{"compound": "willemite-II trisilicon tetranitride", "space_group": "No. 220", "method": "PBE", "remark": "doubtful: it includes the strain energy of another functional's geometry", "formation energy from the elements [eV per atom]": -0.90, "experiment": "Si3N4 (P63): formation enthalpy = -828 kJ/mol, or -1.226 eV/atom (powder, 298.15 K, fluorine combustion calorimetry)"}
{"compound": "HgSnSb2Te5", "space_group": "P3m1", "method": "LDA", "formation energy from the elements [eV per atom]": -0.14}
{"compound": "Sr2Zn5Cd5", "space_group": "No. 187", "method": "PET-OMat-S (machine-learned potential)", "formation energy from the elements [eV per atom]": -0.17}
{"compound": "Mg2GeSiO6", "space_group": "No. 9", "method": "SevenNet-0 (machine-learned potential)", "formation energy from the elements [eV per atom]": -2.50}
{"compound": "Mo3ReS4Se4", "space_group": "No. 187", "method": "PET-OMat-S (machine-learned potential)", "remark": "doubtful: it includes the strain energy of another functional's geometry", "formation energy from the elements [eV per atom]": -0.60}
{"compound": "Sn2CGe", "space_group": "No. 115", "method": "PBE", "formation energy from the elements [eV per atom]": 0.63}
{"compound": "Mo2ReS6", "system": "sheet", "method": "MACE-MPA-0 (machine-learned potential)", "formation energy from the elements [eV per atom]": -0.71}
{"compound": "PtPdGeSi", "space_group": "No. 6", "method": "rev-vdW-DF2", "remark": "doubtful: it includes the strain energy of another functional's geometry", "formation energy from the elements [eV per atom]": -0.50}
{"compound": "ZrAg5Sn2", "space_group": "No. 25", "method": "LAK", "remark": "doubtful: it includes the strain energy of another functional's geometry", "formation energy from the elements [eV per atom]": 0.10}
{"compound": "TiMoSe3Te", "space_group": "No. 156", "method": "PBE+D3(BJ)", "formation energy from the elements [eV per atom]": -0.73}
{"compound": "Mg4SnSiO8", "space_group": "No. 216", "method": "optB88-vdW", "formation energy from the elements [eV per atom]": -2.82}
{"compound": "AgSn2", "space_group": "No. 139", "method": "RPBE", "formation energy from the elements [eV per atom]": 0.08}
{"compound": "Pb2HfTiO6", "space_group": "No. 107", "method": "PBE", "remark": "doubtful: it includes the strain energy of another functional's geometry", "formation energy from the elements [eV per atom]": -2.48}
{"compound": "Tb3CoPd2Al3", "space_group": "Imm2", "method": "PBE", "formation energy from the elements [eV per atom]": -0.67}
{"compound": "Pb3HgS4", "space_group": "No. 156", "method": "PBE", "remark": "doubtful: it includes the strain energy of another functional's geometry", "formation energy from the elements [eV per atom]": -0.33}
{"compound": "CdNSe3", "space_group": "No. 12", "method": "PBE+D3(BJ)", "formation energy from the elements [eV per atom]": 0.29}
{"compound": "Mn2FeNi", "space_group": "No. 123", "method": "LAK", "remark": "doubtful: it includes the strain energy of another functional's geometry", "formation energy from the elements [eV per atom]": 0.05}
{"compound": "ZrHfSe4", "space_group": "No. 115", "method": "optB88-vdW", "remark": "doubtful: it includes the strain energy of another functional's geometry", "formation energy from the elements [eV per atom]": -1.15}
{"compound": "CsRbSnBrI5", "space_group": "No. 44", "method": "r²SCAN", "remark": "doubtful: it includes the strain energy of another functional's geometry", "formation energy from the elements [eV per atom]": -1.25}
{"compound": "Au2PbSb2", "space_group": "Cmcm", "method": "LDA", "remark": "doubtful: it includes the strain energy of another functional's geometry", "formation energy from the elements [eV per atom]": 0.31}
{"compound": "Nb3Ti2Ge3", "space_group": "No. 193", "method": "PBEsol", "formation energy from the elements [eV per atom]": -0.62}
{"compound": "delta-TiH2", "space_group": "Fm-3m", "method": "SevenNet-l3i5 (machine-learned potential)", "formation energy from the elements [eV per atom]": -0.49, "experiment": "formation enthalpy = -144 kJ/mol, or -0.497 eV/atom (cubic, 298 K)"}
{"compound": "Rb2Se5", "space_group": "No. 19", "method": "PET-OMat-S (machine-learned potential)", "formation energy from the elements [eV per atom]": -0.59}
{"compound": "NbSiC2", "space_group": "No. 156", "method": "PBEsol", "formation energy from the elements [eV per atom]": 0.13}